First-principles data

Q: What does LAK give for FeNi2ZnN (space group P4/mmm, tetragonal)?
A: The density of states within about 0.2 eV of the Fermi energy is 0.446 states/eV per atom, the spin polarization ratio near the Fermi energy is -32.39 % and the largest atomic spin magnetic moment is 2.759 Bohr magnetons.

Task: estimate the r²SCAN result for Cu2HgSnSTe2Se (space group Cm, monoclinic).
Answer: density of states within about 0.2 eV of the Fermi energy 0.081 states/eV per atom

When Cd0.5Zn0.5S0.5Se0.5 (wurtzite, P63mc) is measured, the band gap is 2.43 eV (film, 300 K, optical transmission).
Task: estimate the RS-DDH+SOC result for CdZnSSe (space group P-4m2, tetragonal) (on the lattice of MgZnSSe).
Answer: computed energy gap 2.29 eV

Q: What does GW (G0W0 from HSE06) give for Cd2SSe (space group P-4m2) (+4.5% biaxial strain in the (110) plane)?
A: The computed direct gap Eg,dir is 1.737 eV.

Task: estimate the AFQMC result for Sr2AsI (space group R-3m).
Answer: cohesive energy per atom 3.577 eV per atom

Task: estimate the r²SCAN result for CGe2Si5 (space group I-42m, tetragonal).
Answer: lowest ω_opt(Γ) (< 0 if imaginary) 157.9 cm^-1

Task: estimate the r²SCAN result for AgAlS2 (space group Pna21) (at 4 GPa).
Answer: ε(0) 7.3

Task: estimate the r²SCAN result for CrHfAs2 (space group P-3m1, trigonal) (-1% biaxial strain in the (0001) plane).
Answer: density of states within about 0.4 eV of the Fermi energy 0.399 states/eV per atom, ω_max(Γ) of the simulation cell 250.1 cm^-1, largest atomic spin magnetic moment 3.145 Bohr magnetons, E_strained − E_unstrained 2.064 meV/atom and mean in-plane stress σ∥ (positive = tensile) -1.832 GPa

Q: What does r2SCAN+rVV10 give for V3InC2 (space group P6_3/mmc, hexagonal)?
A: The E_f is -0.55 eV per atom.

Task: estimate the rSCAN result for CaHfIr (space group P4/nmm).
Answer: density of states within about 0.2 eV of the Fermi energy 1.022 states/eV per atom

Task: estimate the PBEsol result for Pb2CdSnSe4 (space group R3m, rhombohedral) (-0.8% uniaxial strain along [0001]) (remark: without LO-TO splitting).
Answer: maximum zone-center phonon frequency (no LO-TO splitting) 157 cm^-1

Task: estimate the PBEsol result for Ga5AlN6 (space group Cmmm).
Answer: volume 9.2 Å³ per atom

Q: What does PBEsol give for Ti3TaGa2C2 (space group P3m1, trigonal)?
A: The volume is 13.5 Å³ per atom.

Task: estimate the HSE06 result for HgZn4Te5 (space group Imm2, orthorhombic).
Answer: computed direct gap Eg,dir 1.597 eV

Q: What does BEEF-vdW give for InMg5 (space group P4/mmm, tetragonal)?
A: The E_f is -0.01 eV per atom.

Task: estimate the r²SCAN result for PdSe2F (space group C222_1, orthorhombic) (+2% uniaxial strain along [100]).
Answer: lowest ω_opt(Γ) (< 0 if imaginary) 61.73 cm^-1

Q: What does PBEsol give for ScGa2Al2N5 (space group R3m, rhombohedral) (remark: without LO-TO splitting)?
A: The maximum zone-center phonon frequency (no LO-TO splitting) is 782 cm^-1.

Task: estimate the PBEsol+SOC result for Cu2SnSiO6 (space group Pmm2, orthorhombic) (remark: not the ground state).
Answer: largest atomic spin magnetic moment 0.599 Bohr magnetons and maximum absolute m_orb over all atomic sites 0.064 Bohr magnetons

Q: What does HSE06+BSE give for Al2Si2S3O3 (space group P1, triclinic)?
A: The refractive index at λ = 589 nm from the Bethe–Salpeter equation is 2.425.

Task: estimate the PET-OMat-S (machine-learned potential) result for LuScV2O8 (space group I-4, tetragonal).
Answer: incompressibility 152 GPa

Task: estimate the TASK result for RbZn4P3 (space group R-3m, rhombohedral).
Answer: me* 0.31 m₀

Q: What does PBEsol give for LiAlS2O8 (space group C2/m, monoclinic)?
A: The computed direct gap Eg,dir is 5.966 eV.

Q: What does PET-OMat-S (machine-learned potential) give for PbCdSn2Se4 (space group C2/m, monoclinic) (remark: without LO-TO splitting)?
A: The maximum zone-center phonon frequency (no LO-TO splitting) is 143 cm^-1.

Q: What does PBEsol+SOC give for MoCoPt2 (space group Cmcm, orthorhombic)?
A: The density of states within about 0.4 eV of the Fermi energy is 1.103 states/eV per atom, the largest atomic spin magnetic moment is 0.954 Bohr magnetons and the maximum absolute m_orb over all atomic sites is 0.051 Bohr magnetons.

Task: estimate the r²SCAN result for NbNi2 (space group Cmcm, orthorhombic).
Answer: E_f -0.23 eV per atom

When RbH (Fm-3m) is measured, the volume is 27.35 Å³/atom (298 K, diffraction).
Task: estimate the AM05 result for RbH (space group P6_3/mmc, hexagonal).
Answer: volume 26.9 Å³ per atom

Q: What does PBEsol give for Ba3Pt2AuAs3 (space group R32, rhombohedral)?
A: The incompressibility is 69 GPa.

Q: What does PBEsol give for In3AlP3As (space group Pmm2, orthorhombic)?
A: The lowest ω_opt(Γ) (< 0 if imaginary) is 54.06 cm^-1.

Q: What does PBEsol give for ZrAuIn (space group F-43m, cubic) (remark: without LO-TO splitting)?
A: The maximum zone-center phonon frequency (no LO-TO splitting) is 177 cm^-1.

Task: estimate the PBEsol result for V2MoCr (space group Fm-3m, cubic).
Answer: computed energy gap 0.00 eV

Task: estimate the PBEsol result for BeSiN2 (space group I-42d, tetragonal).
Answer: ω_max(Γ) of the simulation cell 961.6 cm^-1

Q: What does HSE06 give for AuCu2SbS4 (space group I-42m, tetragonal) (-1% uniaxial strain along [001]) (remark: doubtful)?
A: The computed direct gap Eg,dir is 0.525 eV.